First-principles data

[r2SCAN] ordered In₀.₇₅Al₀.₂₅P₀.₅Sb₀.₅ in Pm, no. 6, Cd on the In site (CdIn) (site 3 of 3), on 1 of 12 sublattice sites: a = 6.145 angstrom, lattice constant b = 4.222 angstrom, cell length c = 8.727 angstrom, average distance from the dopant site to its 4 nearest neighbors = 2.723 angstrom, lattice volume change on a per-atom basis = -0.588 %
[r2SCAN] ordered Sn₀.₅Si₂.₅Ge₂C in P3m1, no. 156: a = 3.719 angstrom, cell length c = 18.47 angstrom
[PBEsol] Eu₃Cu₂Zn₂P₄ in P3̄m1, no. 164: a = 4.002 angstrom, cell length c = 14.74 angstrom [observed: a = 4.15, c = 15.21 Å (diffraction)]
[r2SCAN] ordered Sn₀.₃₇₅Si₀.₆₂₅ in I4̄2m, no. 121, As on the Sn site (AsSn) (site 1 of 2), on 1 of 15 sublattice sites: a = 5.847 angstrom, cell length c = 11.67 angstrom, average distance from the dopant site to its 4 nearest neighbors = 2.478 angstrom, lattice volume change on a per-atom basis = -1.008 %
[rev-vdW-DF2] La2GeI2 in R-3m: a = 4.455 angstrom, cell length c = 32.37 angstrom, density = 5.411 g/cc, ⟨dNN⟩ = 3.160 angstrom, mean interlayer spacing ⟨d⟩ = 10.79 angstrom [observed: a = 4.465, c = 32.591 Å (3-layer polytype, diffraction)]
[PBEsol] Ga₆As₅Sb in P3m1, no. 156: a = 4.076 angstrom, cell length c = 19.98 angstrom
[PBEsol] KHS in Pmc21: a = 8.449 angstrom, density = 1.302 g/cc, ⟨dNN⟩ = 1.954 angstrom, smallest interatomic separation = 1.356 angstrom [observed: KHS (R-3m): density 1.68 g/cm³]
[r2SCAN] ordered Ga₀.₈₇₅Al₀.₁₂₅As₀.₂₅Sb₀.₇₅ in Pm, no. 6: a = 8.536 angstrom, lattice constant b = 4.269 angstrom, cell length c = 12.01 angstrom
[r2SCAN] Mo₃Si₄ in I4/mmm, no. 139: a = 3.184 angstrom, cell length c = 18.90 angstrom
[r2SCAN] CoNi₇ in Fm3̄m, no. 225, Pt on the Ni site (PtNi) (next to 12 Ni), on 1 of 28 sublattice sites: a = 7.008 angstrom, average distance from the dopant site to its 12 nearest neighbors = 2.524 angstrom, lattice volume change on a per-atom basis = 1.701 %
[r2SCAN] paratellurite (TeO₂), Zr on the Te site (ZrTe), on 1 of 8 sublattice sites: a = 4.938 angstrom, cell length c = 7.309 angstrom, average distance from the dopant site to its 4 nearest neighbors = 2.069 angstrom, lattice volume change on a per-atom basis = -1.402 %
[r2SCAN] MgRhZn in I4mm, Ag substituting for Mg, 1 in 9: a = 3.132 angstrom, cell length c = 9.081 angstrom, average distance from the dopant site to its 14 nearest neighbors = 2.894 angstrom, lattice volume change on a per-atom basis = -0.314 %
[r2SCAN] TiAl2 in Cmmm, Ru substituting for Al (site 1 of 3), 1 in 24: a = 3.912 angstrom, lattice constant b = 12.03 angstrom, cell length c = 3.984 angstrom, average distance from the dopant site to its 12 nearest neighbors = 2.753 angstrom, lattice volume change on a per-atom basis = -0.582 %
[rVV10] GeSb₂Se₂Te₂ in Cm, no. 8: a = 7.312 angstrom, lattice constant b = 4.220 angstrom, cell length c = 27.30 angstrom
[PBEsol] Au: a = 4.082 angstrom [observed: a = 4.07 Å (face-centered cubic, 293 K, printed as angstrom, possibly old kX scale)]
[HSE06+D3] orthorhombic Sb₂Se₃: a = 12.05 angstrom, lattice constant b = 3.962 angstrom, cell length c = 11.56 angstrom, density = 5.782 g/cc, ⟨dNN⟩ = 2.623 angstrom, mean bond length at the Sb site for 3-fold coordination = 2.687 angstrom [observed: a = 11.68, b = 3.98, c = 11.58 Å (diffraction, on the paper's own axes), density 5.81 g/cm³ (orthorhombic)]
[r2SCAN] alpha-NaVO₃, Cd on the Na site (Cd_Na) (site 2 of 2), on 1 of 8 sublattice sites: a = 10.55 angstrom, lattice constant b = 9.540 angstrom, cell length c = 5.881 angstrom, average distance from the dopant site to its 6 nearest neighbors = 2.478 angstrom, lattice volume change on a per-atom basis = 0.635 %
[HSE06] B₂NP in Pmn2₁, no. 31: a = 2.865 angstrom, lattice constant b = 5.055 angstrom, cell length c = 4.715 angstrom, density = 3.239 g/cc, ⟨dNN⟩ = 1.671 angstrom, smallest interatomic separation = 1.570 angstrom
[r2SCAN] Ba₂P₇Br in P2₁/m, no. 11: a = 6.360 angstrom, lattice constant b = 6.937 angstrom, cell length c = 11.98 angstrom
[PBEsol] TiN, Gd on the Ti site (GdTi), on 1 of 16 sublattice sites: a = 4.252 angstrom, average distance from the dopant site to its 6 nearest neighbors = 2.240 angstrom, lattice volume change on a per-atom basis = 3.500 %
[r2SCAN] SrN₆ in Fddd, no. 70, Si on the N site (SiN) (3-fold site), on 1 of 36 sublattice sites: a = 6.192 angstrom, lattice constant b = 11.53 angstrom, cell length c = 12.04 angstrom, mean shortest interatomic distance from the doping site = 1.648 angstrom, lattice volume change on a per-atom basis = 2.887 %
[r2SCAN] Ni₂GeO₄ in Fd3̄m, no. 227, Fe on the Ge site (FeGe), on 1 of 4 sublattice sites: a = 8.228 angstrom, average distance from the dopant site to its 4 nearest neighbors = 1.881 angstrom, lattice volume change on a per-atom basis = 0.217 %
[r2SCAN] ZnN₆ in C2, no. 5: a = 10.97 angstrom, lattice constant b = 5.633 angstrom, cell length c = 7.184 angstrom, interaxial angle β in the conventional cell = 117.4 deg
[r2SCAN] BaPbTa₂O₆ in Cmmm, no. 65: a = 5.760 angstrom, lattice constant b = 5.769 angstrom, cell length c = 8.159 angstrom